Calculations on WMo3S6Te2 (space group P3m1) (+2.4% biaxial strain in the (0001) plane) with HSE06 yield a calculated Eg^dir of 1.341 eV.
With GLLB-SC, we obtain for ZnSiN2 (space group I-42d) (+3% biaxial strain in the (110) plane) a calculated Eg^dir of 4.782 eV.
With HSE06, we obtain for tetragonal Br2Cl4Rb2Zr (space group I4/mmm) a calculated Eg^dir of 4.321 eV. In experiments on Br2Cl4Rb2Zr (alloy, Fm-3m), the optical gap is 3.78 eV (optical band gap).
With HSE06, we obtain for trigonal AgH6NaPt (space group P312) a calculated Eg^dir of 3.955 eV.
Calculations on wurtzite ZnTe (space group P63mc) (-1.2% biaxial strain in the (10-10) plane) with r2SCAN yield a calculated Eg^dir of 1.883 eV. In experiments on ZnTe (P63mc), the band gap is 2.3 eV (nanostructure, micro-photoluminescence of single nanowires at room temperature).
With rev-vdW-DF2, we obtain for rhombohedral AlClS (space group R3m) a calculated Eg^dir of 3.764 eV.
Calculations on K2BaSnI6 (space group R3) (+0.8% uniaxial strain along [11-20]) with HSE06 yield a calculated Eg^dir of 3.662 eV, a ΔE vs. the undeformed cell of 0.103 meV per atom and a uniaxial stress σ (positive in tension) of 0.083 GPa.
Calculations on rhombohedral BrCaNSr (space group R3m) with HSE06 yield a calculated Eg^dir of 3.231 eV.
Calculations on tetragonal Ge2NbO8Y (space group I-4m2) with DD-RSH-CAM yield a calculated Eg^dir of 6.101 eV.
Calculations on Rb2Na2MgZn3As4 (space group Fmm2) (at 3 GPa) with DSH yield a calculated Eg^dir of 1.468 eV.
Calculations on CF5NS2 (space group P-1) (at 2 GPa) with r²SCAN+D3(BJ) yield a calculated Eg^dir of 3.548 eV.
Calculations on orthorhombic ordered AlP0.75As0.25 (space group Amm2) with HSE06 yield a calculated Eg^dir of 2.150 eV.
Calculations on HfZr2C3 (space group P3m1) with MS0 yield a calculated Eg^dir of 0.677 eV.
Calculations on wurtzite cadmium(II) selenide (space group P63mc) (+1.12% shear strain between [1-100] and [0001]) with HSE06 yield a calculated Eg^dir of 1.570 eV. Measurements on unstrained CdSe (hexagonal, P63mc) find a band gap of 1.7 eV.
With PBEsol0, we obtain for hexagonal AgLiNaSb (space group P63mc) a calculated Eg^dir of 1.027 eV.
Calculations on KAlGeO4 (space group I-4) with RS-DDH yield a calculated Eg^dir of 8.178 eV.
Calculations on triclinic AgInP2SSe5 (space group P1) with evGW0@r²SCAN yield a calculated Eg^dir of 2.177 eV.
With DD-RSH-CAM, we obtain for monoclinic Be2CdCsO4Rb (space group Cm) a calculated Eg^dir of 5.645 eV.
Calculations on tetragonal GaI5K4 (space group I4) with HSE06 yield a calculated Eg^dir of 3.888 eV and a hole effective mass (harmonic mean over directions) of 1.133 m_e.
With HSE06, we obtain for tetragonal ordered BeSn0.5Si0.5As2 (space group I-4) (+0.8% biaxial strain in the (110) plane) a calculated Eg^dir of 1.629 eV, a ΔE vs. the undeformed cell of 1.421 meV per atom and an average in-plane normal stress (+ tensile, − compressive) of 1.377 GPa.
With MS0, we obtain for orthorhombic ordered Hg0.5Mg0.5S0.25Te0.5Se0.25 (space group Amm2) a calculated Eg^dir of 0.705 eV.
With r²SCAN+D3(BJ)-ATM, we obtain for MgCdZnMoO6 (space group R3) a calculated Eg^dir of 2.497 eV.
Calculations on tetragonal AgAlCd2Te4 (space group I-42m) (+3% biaxial strain in the (001) plane) with TM yield a calculated Eg^dir of 1.136 eV.
Calculations on trigonal S2Se4Sn2Zr (space group P3m1) (+1.2% uniaxial strain along [0001]) with HSE06+D3(BJ) yield a calculated Eg^dir of 1.527 eV, a ΔE vs. the undeformed cell of 0.429 meV per atom and a uniaxial stress σ (positive in tension) of 0.462 GPa.